Calculated properties

- Ti<sub>2</sub>Nb<sub>2</sub>CN<sub>3</sub> (space group No. 12): PET-OMat-S (machine-learned potential) VRH shear modulus G 139.0 GPa, Hill Young's modulus E<sub>H</sub> 354.3 GPa, Poisson's ratio (Hill) 0.275, longitudinal sound speed in the polycrystalline material 8.222 km/s, transverse wave speed c<sub>T</sub> in a polycrystalline solid 4.584 km/s, Debye temperature from elastic constants 693.3 K
- CdHgZn6TeSe7 (space group Cm): MACE-MPA-0 (machine-learned potential) VRH shear modulus G 19.80 GPa, Hill Young's modulus E<sub>H</sub> 52.45 GPa, Γ-point frequency of the computational cell's topmost phonon branch 217.1 1/cm, energy relative to the composition-weighted average of CdHgZn<sub>6</sub>Te<sub>8</sub> and CdHgZn<sub>6</sub>Se<sub>8</sub> in their Cm forms 9.601 meV per atom, Poisson's ratio (Hill) 0.325, longitudinal sound speed in the polycrystalline material 3.718 km/s
- ordered Mg<sub>0.4</sub>Cd<sub>0.6</sub>S<sub>0.2</sub>Te<sub>0.8</sub> (space group No. 160): PET-MAD-S 1.6 (machine-learned potential) VRH shear modulus G 13.25 GPa, Hill Young's modulus E<sub>H</sub> 35.82 GPa, elastic stiffness c11 61.06 GPa, elastic stiffness c12 30.19 GPa, elastic stiffness c13 27.14 GPa, elastic stiffness c33 71.12 GPa
- zinc-blende ScN (space group F-43m): HSE06 VRH shear modulus G 50.43 GPa, Hill Young's modulus E<sub>H</sub> 136.2 GPa, elastic stiffness c11 186.1 GPa, elastic stiffness c12 135.4 GPa, elastic stiffness c44 79.76 GPa, Poisson's ratio (Hill) 0.351
- ordered Cd<sub>0.75</sub>Hg<sub>0.25</sub>S<sub>0.25</sub>Se<sub>0.75</sub> (space group No. 38): MACE-MPA-0 (machine-learned potential) VRH shear modulus G 13.21 GPa, Hill Young's modulus E<sub>H</sub> 35.72 GPa, Γ-point frequency of the computational cell's topmost phonon branch 233.7 1/cm, energy relative to the composition-weighted average of Cd<sub>4</sub>SSe<sub>3</sub> and Hg<sub>4</sub>SSe<sub>3</sub> in their Amm2 forms 5.313 meV per atom, Poisson's ratio (Hill) 0.353, longitudinal sound speed in the polycrystalline material 3.194 km/s
- Au<sub>13</sub>Cu<sub>2</sub> (space group No. 2): EAM (force field) VRH shear modulus G 18.75 GPa, Hill Young's modulus E<sub>H</sub> 54.39 GPa, Poisson's ratio (Hill) 0.451, longitudinal sound speed in the polycrystalline material 3.352 km/s, transverse wave speed c<sub>T</sub> in a polycrystalline solid 1.004 km/s, Debye temperature from elastic constants 135.2 K
- W5MoNi2 (space group P-4m2): EAM (force field) VRH shear modulus G 111.2 GPa, Hill Young's modulus E<sub>H</sub> 291.7 GPa, elastic stiffness c11 501.1 GPa, elastic stiffness c12 138.7 GPa, elastic stiffness c13 140.0 GPa, elastic stiffness c33 482.1 GPa
- Rb<sub>2</sub>KCu<sub>3</sub>As<sub>2</sub> (space group No. 166): HSE06 VRH shear modulus G 7.99 GPa, Hill Young's modulus E<sub>H</sub> 21.58 GPa, elastic stiffness c11 38.09 GPa, elastic stiffness c12 11.74 GPa, elastic stiffness c13 18.13 GPa, elastic stiffness c33 47.58 GPa
- BeHg<sub>5</sub>Te<sub>6</sub> (space group No. 8): SevenNet-l3i5+D3(BJ) (machine-learned potential) VRH shear modulus G 11.42 GPa, Hill Young's modulus E<sub>H</sub> 31.39 GPa, Poisson's ratio (Hill) 0.374, longitudinal sound speed in the polycrystalline material 2.745 km/s, transverse wave speed c<sub>T</sub> in a polycrystalline solid 1.230 km/s, Debye temperature from elastic constants 129.3 K
- CsZnBr<sub>3</sub> (space group No. 12): PET-MAD-S 1.6 (machine-learned potential) VRH shear modulus G 4.78 GPa, Hill Young's modulus E<sub>H</sub> 12.47 GPa, Poisson's ratio (Hill) 0.304, longitudinal sound speed in the polycrystalline material 2.056 km/s, transverse wave speed c<sub>T</sub> in a polycrystalline solid 1.092 km/s, Debye temperature from elastic constants 109.7 K
- rock-salt SnTe (space group Fm-3m): rVV10 VRH shear modulus G 26.99 GPa, Hill Young's modulus E<sub>H</sub> 66.36 GPa, Poisson's ratio (Hill) 0.229 [measured: shear modulus = 19.7 GPa (ultrasonic pulse echo), Young's modulus = 51.2 GPa (ultrasonic pulse echo), Poisson's ratio = 0.267 (isotropic average of measured elastic constants)]
- LaAl<sub>2</sub>C<sub>2</sub> (space group No. 164): MACE-MPA-0 (machine-learned potential) VRH shear modulus G 84.57 GPa, Hill Young's modulus E<sub>H</sub> 210.4 GPa, elastic stiffness c11 246.8 GPa, elastic stiffness c12 64.47 GPa, elastic stiffness c13 93.54 GPa, elastic stiffness c33 236.7 GPa
- Pb<sub>2</sub>GeTe<sub>2</sub>Se (space group No. 15): PET-OMAD-S (machine-learned potential) VRH shear modulus G 24.05 GPa, Hill Young's modulus E<sub>H</sub> 61.26 GPa, Γ-point frequency of the computational cell's topmost phonon branch 133.5 1/cm, Poisson's ratio (Hill) 0.273, longitudinal sound speed in the polycrystalline material 3.144 km/s, transverse wave speed c<sub>T</sub> in a polycrystalline solid 1.756 km/s
- FeNi<sub>5</sub> (space group No. 65): MEAM (force field) VRH shear modulus G 88.86 GPa, Hill Young's modulus E<sub>H</sub> 229.5 GPa, Poisson's ratio (Hill) 0.291, longitudinal sound speed in the polycrystalline material 5.895 km/s, transverse wave speed c<sub>T</sub> in a polycrystalline solid 3.199 km/s, Debye temperature from elastic constants 475.9 K
- CuHfP<sub>2</sub> (space group No. 129): SevenNet-l3i5 (machine-learned potential) VRH shear modulus G 33.74 GPa, Hill Young's modulus E<sub>H</sub> 94.64 GPa, elastic stiffness c11 229.4 GPa, elastic stiffness c12 129.4 GPa, elastic stiffness c13 127.0 GPa, elastic stiffness c33 229.3 GPa
- ordered Cd<sub>0.2</sub>Zn<sub>0.8</sub>Se<sub>0.8</sub>Te<sub>0.2</sub> (space group No. 160): PET-MAD-S 1.6 (machine-learned potential) VRH shear modulus G 24.21 GPa, Hill Young's modulus E<sub>H</sub> 63.14 GPa, elastic stiffness c11 88.67 GPa, elastic stiffness c12 34.83 GPa, elastic stiffness c13 32.63 GPa, elastic stiffness c33 106.3 GPa
- RhCo<sub>3</sub> (space group No. 166): MACE-MPA-0 (machine-learned potential) VRH shear modulus G 106.1 GPa, Hill Young's modulus E<sub>H</sub> 271.8 GPa, elastic stiffness c11 389.7 GPa, elastic stiffness c12 144.8 GPa, elastic stiffness c13 105.2 GPa, elastic stiffness c33 374.0 GPa
- Cd<sub>3</sub>Zn<sub>3</sub>S<sub>4</sub>Se<sub>2</sub> (space group No. 5): Stillinger-Weber (force field) VRH shear modulus G 34.01 GPa, Hill Young's modulus E<sub>H</sub> 87.62 GPa, Poisson's ratio (Hill) 0.288, longitudinal sound speed in the polycrystalline material 4.833 km/s, transverse wave speed c<sub>T</sub> in a polycrystalline solid 2.637 km/s, Debye temperature from elastic constants 307.1 K
- Sr3Mg2Au3Sn (space group Amm2): PET-OMAD-S (machine-learned potential) VRH shear modulus G 17.03 GPa, Hill Young's modulus E<sub>H</sub> 45.45 GPa, Poisson's ratio (Hill) 0.335, longitudinal sound speed in the polycrystalline material 3.045 km/s, transverse wave speed c<sub>T</sub> in a polycrystalline solid 1.518 km/s, Debye temperature from elastic constants 172.3 K
- HfSn<sub>2</sub>S<sub>2</sub>Se<sub>4</sub> (space group No. 12): rVV10 VRH shear modulus G 16.54 GPa, Hill Young's modulus E<sub>H</sub> 42.53 GPa, Poisson's ratio (Hill) 0.286
- BaSrPtSi (space group No. 160): PET-MAD-S 1.6 (machine-learned potential) VRH shear modulus G 7.75 GPa, Hill Young's modulus E<sub>H</sub> 20.64 GPa, elastic stiffness c11 62.56 GPa, elastic stiffness c12 23.57 GPa, elastic stiffness c13 2.32 GPa, elastic stiffness c33 27.22 GPa
- Ru<sub>5</sub>Rh<sub>3</sub>Pt<sub>2</sub> (space group No. 156): PET-OMat-S (machine-learned potential) VRH shear modulus G 102.9 GPa, Hill Young's modulus E<sub>H</sub> 273.2 GPa, elastic stiffness c11 436.0 GPa, elastic stiffness c12 175.6 GPa, elastic stiffness c13 173.2 GPa, elastic stiffness c33 455.9 GPa
- NaCdP (space group No. 216): PET-MAD-S 1.6 (machine-learned potential) VRH shear modulus G 30.94 GPa, Hill Young's modulus E<sub>H</sub> 76.53 GPa, elastic stiffness c11 94.93 GPa, elastic stiffness c12 25.19 GPa, elastic stiffness c44 28.57 GPa, Poisson's ratio (Hill) 0.237
- PdCu<sub>2</sub>Ag<sub>6</sub> (space group No. 71): EAM (force field) VRH shear modulus G 36.83 GPa, Hill Young's modulus E<sub>H</sub> 99.92 GPa, Γ-point frequency of the computational cell's topmost phonon branch 174.3 1/cm, energy relative to the composition-weighted average of PdCu<sub>8</sub> and PdAg<sub>8</sub> in their I4/mmm forms 28.16 meV per atom, Poisson's ratio (Hill) 0.356, longitudinal sound speed in the polycrystalline material 4.009 km/s